Simulation summary

According to r2SCAN+D3(BJ), gray arsenic (under uniaxial strain of +3% in the [11-20] direction) has a mean transverse strain of -1.258 %.

At the r2SCAN meta-GGA level, orthorhombic Nb4ReMo in #65 (at 3 gigapascals) shows a density of states within about 0.2 eV of the Fermi level of 0.555 states/eV per atom.

At the TM level, cubic ZrRuOsAl in #216 shows a calculated band gap of 0.00 eV.

At the HSE06+D3(BJ) level, orthorhombic manganese disulfide in #42 shows a calculated band gap of 0.00 eV. In experiments on MnS2 (Pa-3), the band gap is 2.0 eV (approximate value quoted from Zhou et al.).

According to mBEEF, NbCu3 in Fm-3m has a formation energy of 0.08 eV per atom.

According to DFT (PBEsol), trigonal V4FeAl2O in #164 has a volume of 11.9 Å³ per atom.

According to mTASK, Cd2SnSSe2 in P-3m1 has an onset of strong absorption (10 per μm) of 1.978 eV, a reflectance at 589 nm of 46.27 %, a refractive index at 589 nm of 5.000, an extinction coefficient at 589 nm of 1.104, a refractive index at 193 nm of 1.138 and an extinction coefficient at 193 nm of 2.007.

According to HSE06 hybrid DFT, Li6UO6 in R-3m (+3% uniaxial strain along [1-100], other dimensions held) has a calculated band gap of 4.01 eV.

At the HSE03 level, hexagonal Mn6NiBi2 in #189 ((10-10) in-plane biaxial strain of -3%) (remark: doubtful) shows a spin polarisation near the Fermi level of 9.45 %.

At the HSE06 hybrid DFT level, tetragonal ZrPt2Mg in #131 shows a formation energy of -1.02 eV per atom.

According to r2SCAN+rVV10, orthorhombic Ba2VO3H in #71 (at 3 gigapascals) has a calculated band gap of 1.04 eV.

At the optB88-vdW level, cubic LuWF6 in #225 shows a bulk modulus of 94 GPa.

According to MACE-MPA-0 (machine-learned potential), tetragonal Sc4AsO4 in #87 has a volume of 13.5 Å³ per atom.

At the BEEF-vdW level, cubic MnIr3Ga4 in #229 (remark: not the ground state) shows a density of states within about 0.2 eV of the Fermi level of 0.574 states/eV per atom, a spin polarisation near the Fermi level of -65.24 % and a largest spin moment on one atom of 1.538 μB.

At the DFT-LDA level, monoclinic C6H8N2O2S in #14 (remark: doubtful: it includes the strain energy of another functional's geometry) shows a formation energy of -0.38 eV per atom.

According to PET-MAD-S 1.6 (machine-learned potential), rhombohedral Hg2Mg3Te5 in #160 has a formation energy of -0.73 eV per atom.

According to rev-vdW-DF2, 1T-manganese ditelluride has a lattice constant a of 3.798 Å, a lattice constant c of 6.021 Å, a density of 6.846 g/cm³ and a mean distance to the nearest neighbour of 2.671 Å. When MnTe2 (Pa-3) is measured, the density is 6.15 g/cm³ (from lattice constant).

At the r2SCAN meta-GGA level, orthorhombic Ta2W3N5 in #38 ((001) in-plane biaxial strain of +2%) shows a volume of 10.8 Å³ per atom.

At the N12 level, Fe2Ir in Cmcm (remark: not the ground state) shows a density of states within about 0.2 eV of the Fermi level of 1.314 states/eV per atom and a largest spin moment on one atom of 0.000 μB.

At the r2SCAN meta-GGA level, trigonal In5AlP4Sb2 in #156 (with the lattice vectors of In5AlAs4Sb2) shows an elastic constant C44 of 25.24 GPa, a Poisson's ratio (Hill average) of 0.234, a longitudinal speed of sound in a polycrystal of 4.213 km/s, a transverse speed of sound in a polycrystal of 2.484 km/s and an elastic Debye temperature of 264.7 K.

At the HSE06+D3 level, monoclinic In2Al5GaTe4S4 in #8 ((100) in-plane biaxial strain of +2.4%) shows a volume of 28.2 Å³ per atom.

According to MACE-MPA-0 (machine-learned potential), monoclinic CuAgO3 in #5 has a formation energy of -0.32 eV per atom.

According to SevenNet-l3i5 (machine-learned potential), Pd2NiSi4 in R-3m (remark: without LO-TO splitting) has a highest zone-center phonon frequency of 371 cm⁻¹.

At the r2SCAN+D3(BJ) level, monoclinic HfTa2Pt2S10 in #12 (biaxially strained by +4.5% in the (001) plane, cell otherwise fixed) shows a mean distance to the nearest neighbour of 2.428 Å, a shortest distance from Pt to its first shell of neighbours of 2.386 Å and a longest distance from Pt to its first shell of neighbours of 2.420 Å.

According to WC, cubic perovskite SRO has a net magnetic moment of 0.33 μB per atom. In experiments on SrRuO3 (perovskite), the saturation moment per atom is 0.32 μB (approximate, ground state).

According to r2SCAN meta-GGA, Ga3AlN2As2 in Pm (-2% biaxial strain in the (001) plane) has a lattice constant a of 4.846 Å, a lattice constant b of 3.521 Å, a lattice constant c of 7.396 Å, a density of 5.447 g/cm³, a mean distance to the nearest neighbour of 2.042 Å and a shortest distance from As to its first shell of neighbours of 2.348 Å.

According to DFT (PBEsol), orthorhombic La4ZnPdN4 in #65 has a formation energy of -1.16 eV per atom.

According to TM, Sc5Ag4Al in P4/mmm (+0.75% biaxial strain in the (100) plane) has a calculated band gap of 0.00 eV.

According to HSE06 hybrid DFT, monoclinic In2Al6AsPSb6 in #8 ((001) in-plane biaxial strain of -3%) has a volume of 27.4 Å³ per atom.

According to SOGGA, rhombohedral Y3Se4 in #166 (remark: doubtful: it includes the strain energy of another functional's geometry) has a formation energy of -1.78 eV per atom.

At the DFT (PBEsol) level, Sr6TaO8 in Fm-3m (-2% biaxial strain in the (001) plane) shows a density of states within about 0.4 eV of the Fermi level of 0.303 states/eV per atom, an energy relative to the unstrained cell of 7.987 meV/atom and a mean in-plane stress, positive in tension of -3.746 GPa.

According to r2SCAN meta-GGA, monoclinic In3GaS4Te2 in #8 (at 3 gigapascals) has a longest distance from Te to its first shell of neighbours of 2.749 Å and a change in volume of -9.859 %.